DFT results

Calculations on tetragonal MnFe6Ni in No. 123 with GGA-PBE yield an enthalpy of formation of 0.04 eV atom⁻¹.
With SevenNet-0 (machine-learned potential), we obtain for trigonal ScGaAl2N4 in No. 156 an enthalpy of formation of -1.23 eV atom⁻¹.
With r²SCAN, we obtain for monoclinic CoPdNi2 in No. 12 (remark: doubtful: it includes the strain energy of another functional's geometry) an enthalpy of formation of 0.06 eV atom⁻¹.
With SCAN, we obtain for triclinic MgCdZnO3 in No. 1 (P1 ordering, 69% unlike pairs) (remark: doubtful: it includes the strain energy of another functional's geometry) an enthalpy of formation of -1.92 eV atom⁻¹.
Calculations on trigonal HfSi3C4 in No. 156 with r²SCAN+SOC (remark: doubtful: it includes the strain energy of another functional's geometry) yield an enthalpy of formation of -0.21 eV atom⁻¹.
With GGA-PBE, we obtain for trigonal MoRe in No. 156 an enthalpy of formation of 0.21 eV atom⁻¹.
With GGA-PBEsol, we obtain for Ag3CuCo2Sn2 in P-4m2 an enthalpy of formation of 0.16 eV atom⁻¹.
Calculations on NaSH in P4/nmm with DFT-LDA yield an enthalpy of formation of -0.83 eV atom⁻¹. Measurements on NaSH (trigonal, R-3m) find a formation enthalpy of -236 kJ/mol (298 K).
Calculations on monoclinic HfZrSn2O8 in No. 6 with GGA-PBE (remark: doubtful: it includes the strain energy of another functional's geometry) yield an enthalpy of formation of -2.36 eV atom⁻¹.
With PET-MAD-S 1.6 (machine-learned potential), we obtain for CrB-type CaSi an enthalpy of formation of -0.61 eV atom⁻¹. In the lab, it shows a formation enthalpy of -99.2 kJ/mol (give or take 0.023, at 298 K, from vapour pressures by Knudsen effusion).
Calculations on WMoAl10 in P312 with r²SCAN (remark: doubtful: it includes the strain energy of another functional's geometry) yield an enthalpy of formation of -0.23 eV atom⁻¹.
Calculations on orthorhombic TiO2 in No. 62 with GGA-PBE yield an enthalpy of formation of -3.06 eV atom⁻¹. Experiment gives TiO2 (phase not stated) a formation enthalpy of -944.7 kJ/mol, or -3.264 eV/atom (298 K).
Calculations on tetragonal P2OTe2 in No. 129 with GGA-PBE yield an enthalpy of formation of 0.09 eV atom⁻¹.
Calculations on monoclinic MgGeO3 in No. 12 with optB88-vdW yield an enthalpy of formation of -2.22 eV atom⁻¹. In experiments on MgGeO3 (phase not stated), the formation enthalpy is -1208.3 kJ/mol (298 K).
With r²SCAN, we obtain for rhombohedral Al4NPAs2 in No. 160 an enthalpy of formation of -0.59 eV atom⁻¹.
With DFT-LDA, we obtain for tetragonal Y6InC2Pb in No. 123 an enthalpy of formation of -0.65 eV atom⁻¹.